Benchmark for Tl2CeP2S7 (P21/c)

Volume: calculated: r2SCANh 26.38 Å³/atom; GGA-PBE 28.11 Å³/atom; PBE0 27.25 Å³/atom; rVV10 25.62 Å³/atom; rev-vdW-DF2 25.16 Å³/atom; r2SCAN+rVV10 25.1 Å³/atom; r2SCAN+D4 25.66 Å³/atom; LDA 23.14 Å³/atom; vdW-DF2 28.88 Å³/atom; vdW-DF3-opt2 24.8 Å³/atom; HSEsol 25.35 Å³/atom; r²SCAN 26.35 Å³/atom; GGA-PBEsol 24.71 Å³/atom; HSE06 27.41 Å³/atom | measured: 25.06 Å³/atom (175 K, diffraction)